First-principles data

r²SCAN gives N replacing C in cubic ordered Sn$_{0.25}$Si$_{0.75}$C in P$\bar{4}$3m, #215 (1 in every 16 substituted) a lattice constant a of 4.518 Å, a mean distance from the doped site to its 4 nearest neighbours of 1.995 Å and a change in volume per atom of -0.484 %. GGA-PBE gives Au replacing Mg in SOD-MgO (1 in every 12 substituted) a lattice constant a of 5.673 Å, a mean distance from the doped site to its 4 nearest neighbours of 2.285 Å and a change in volume per atom of 2.420 %. GGA-PBE predicts that MnFe3Ni4 in I4/mmm has a lattice constant a of 5.084 Å and a lattice constant c of 7.109 Å. GGA-PBEsol predicts that hexagonal ordered Ge$_{1.5}$Si$_{1.5}$N$_4$ in P$\bar{6}$, #174 has a lattice constant a of 7.864 Å and a lattice constant c of 3.006 Å. GGA-PBE gives Zn replacing Ga in tetragonal ordered Ga$_{0.25}$Al$_{0.75}$As in P$\bar{4}$m2, #115 (1 in every 4 substituted) a lattice constant a of 4.048 Å, a lattice constant c of 11.54 Å, a mean distance from the doped site to its 4 nearest neighbours of 2.478 Å and a change in volume per atom of -0.186 %. PBE+D3(BJ) gives Bi replacing Te (next to 3 Mo) in trigonal MoS$_2$TaTe$_2$ in P3m1, #156 (doped with 12.5% bismuth) a lattice constant a of 3.402 Å, a lattice constant c of 12.75 Å, a mean distance from the doped site to its 3 nearest neighbours of 2.898 Å and a change in volume per atom of 0.501 %. GGA-PBE predicts that rhombohedral ordered In$_{0.5}$Ga$_{0.25}$Al$_{0.25}$P in R3m, #160 has a lattice constant a of 4.052 Å and a lattice constant c of 39.79 Å. GGA-PBE gives orthorhombic ordered Ta$_{0.5}$Nb$_{0.5}$As$_{0.5}$P$_{0.5}$ in Imm2, #44 a lattice constant a of 3.389 Å, a lattice constant b of 3.417 Å, a lattice constant c of 11.61 Å, a density of 9.380 g/cm³, a mean distance to the nearest neighbour of 2.563 Å and a shortest distance between two atoms of 2.533 Å. GGA-PBEsol predicts that Fe substituting for Pt in BaPtSi3 in I4mm (1 in 5) has a lattice constant a of 4.348 Å, a lattice constant c of 9.993 Å, a mean distance from the doped site to its 5 nearest neighbours of 2.295 Å and a change in volume per atom of -1.481 %. LDA gives tetragonal LaPd$_2$Sb$_2$ in P4/nmm, #129 a lattice constant a of 4.619 Å, a lattice constant c of 10.25 Å, a density of 9.044 g/cm³, a mean distance to the nearest neighbour of 2.758 Å and a shortest distance between two atoms of 2.558 Å. Measurements on it find a = 4.568, c = 10.266 Å (CaBe2Ge2 type, polycrystal, x-ray diffraction). GGA-PBE predicts that Ga replacing Si in monoclinic GeO$_6$Si$_2$ in C2, #5 (1 in every 8 substituted) has a lattice constant a of 8.867 Å, a lattice constant b of 5.051 Å, a lattice constant c of 5.592 Å, a mean distance from the doped site to its 4 nearest neighbours of 1.836 Å and a change in volume per atom of 2.085 %. r²SCAN gives beta-O$_7$V$_2$Zn$_2$ a lattice constant a of 6.505 Å, a lattice constant b of 8.493 Å, a lattice constant c of 4.986 Å, a density of 4.293 g/cm³, a mean distance to the nearest neighbour of 1.768 Å and a β of the conventional cell of 104.6 °. rev-vdW-DF2 predicts that Ta replacing W in hexagonal ordered W$_{0.5}$Mo$_{0.5}$Te$_2$ in P$\bar{6}$m2, #187 (1 in every 4 substituted) has a lattice constant a of 3.557 Å, a lattice constant c of 13.95 Å, a mean distance from the doped site to its 6 nearest neighbours of 2.773 Å and a change in volume per atom of 0.231 %. GGA-PBE gives monoclinic ordered Ge$_{0.25}$Si$_{0.75}$ in P2$_1$/m, #11 a lattice constant a of 6.445 Å, a lattice constant b of 3.902 Å, a lattice constant c of 6.758 Å, a density of 3.066 g/cm³, a mean distance to the nearest neighbour of 2.384 Å and a β of the conventional cell of 90.03 °. r²SCAN predicts that trigonal CGeSi$_2$ in P3m1, #156 has a lattice constant a of 3.450 Å and a lattice constant c of 5.899 Å. GGA-PBE gives N substituting for C (site 3 of 3) in WTi4C5 in R-3m (20% N) a lattice constant a of 3.058 Å, a lattice constant c of 37.65 Å, a mean distance from the doped site to its 6 nearest neighbours of 2.194 Å and a change in volume per atom of -0.615 %. PBE+D3(BJ) predicts that As replacing S in molybdenite (MoS$_2$) in P6$_3$/mmc, #194 (+1.5% biaxial strain in the (0001) plane, 1/16 doping) has a lattice constant a of 3.195 Å, a lattice constant c of 11.85 Å, a mean distance from the doped site to its 3 nearest neighbours of 2.530 Å and a change in volume per atom of -1.324 %. PBE+D3(BJ) gives trigonal ordered HfS$_{0.5}$SeTe$_{0.5}$ in P3m1, #156 a lattice constant a of 3.705 Å and a lattice constant c of 12.37 Å. PBE+D3(BJ) gives monoclinic HfSSe in P2$_1$/m, #11 a lattice constant a of 5.972 Å, a lattice constant b of 3.660 Å, a lattice constant c of 6.324 Å, a density of 6.958 g/cm³, a mean distance to the nearest neighbour of 2.573 Å and a β of the conventional cell of 90.72 °. GGA-PBE predicts that Ga replacing Cu in rhombohedral CuSe$_2$Zn in R3m, #160 (1 in every 7 substituted) has a lattice constant a of 3.981 Å, a lattice constant c of 19.67 Å, a mean distance from the doped site to its 4 nearest neighbours of 2.477 Å and a change in volume per atom of 1.274 %. r²SCAN gives As replacing Si in orthorhombic PtSiTi in Pnma, #62 (doped with 12.5% arsenic) a lattice constant a of 6.368 Å, a lattice constant b of 3.805 Å, a lattice constant c of 7.375 Å, a mean distance from the doped site to its 9 nearest neighbours of 2.630 Å and a change in volume per atom of 0.798 %. GGA-PBEsol gives In replacing Cd in monoclinic CdH$_2$O$_2$ (1 in every 6 substituted) a lattice constant a of 6.584 Å, a lattice constant b of 10.08 Å, a lattice constant c of 3.458 Å, a mean distance from the doped site to its 6 nearest neighbours of 2.219 Å and a change in volume per atom of 1.227 %. GGA-PBE gives Hg replacing Li in tetragonal ordered Na$_{0.5}$Li$_{0.5}$Ba$_{0.75}$Sr$_{0.25}$H$_3$ in P$\bar{4}$m2, #115 (1 in every 4 substituted) a lattice constant a of 5.852 Å, a lattice constant c of 8.310 Å, a mean distance from the doped site to its 6 nearest neighbours of 2.007 Å and a change in volume per atom of 3.842 %. GGA-PBEsol predicts that orthorhombic Pd$_3$Ti$_2$ in Cmcm, #63 has a lattice constant a of 14.09 Å, a lattice constant b of 4.686 Å, a lattice constant c of 4.559 Å, a density of 9.159 g/cm³, a mean distance to the nearest neighbour of 2.611 Å and a shortest distance between two atoms of 2.590 Å. In the lab, Pd3Ti2 (Cmcm) shows a = 14.33, b = 4.64, c = 4.61 Å (diffraction, on the paper's own axes).